Simulation summary

crystal, space group, case, functional, remark, cell volume per atom [Å3/atom], measured
SrPdCl6, R-3m, -, PET-OMat-S+D3(BJ) (machine-learned potential), -, 25, -
rhombohedral diarsenic tritelluride, -, +2.25% biaxial strain in the (0001) plane, rev-vdW-DF2, -, 29, "unstrained As2Te3 (C2/m): volume = 28.35 Å³/atom (300 K, diffraction)"
rhombohedral Pd3Ni3Ag2AuSn6, "R3, rhombohedral", -, HSEsol, -, 17, -
Ti3Se4, C2/m, -, DFT (PBEsol), -, 19, -
MnGa2Al6, P-6, -, DFT (r2SCAN), -, 16, -
orthorhombic CaAgSb (calcium silver antimonide), "Pnma, orthorhombic", +1% biaxial strain in the (001) plane, DFT (r2SCAN), -, 25, unstrained CaAgSb (Pnma): volume = 24.75 Å³/atom (diffraction)
orthorhombic Al4N2AsSb, "Pmm2, orthorhombic", -2% biaxial strain in the (100) plane, PET-OMAD-S (machine-learned potential), doubtful: it relaxed to a cell whose proportions differ from the given one's by over 8%, 16, -
orthorhombic Ga3AlP2As2, "Fmm2, orthorhombic", -, hybrid DFT (HSE06), -, 22, -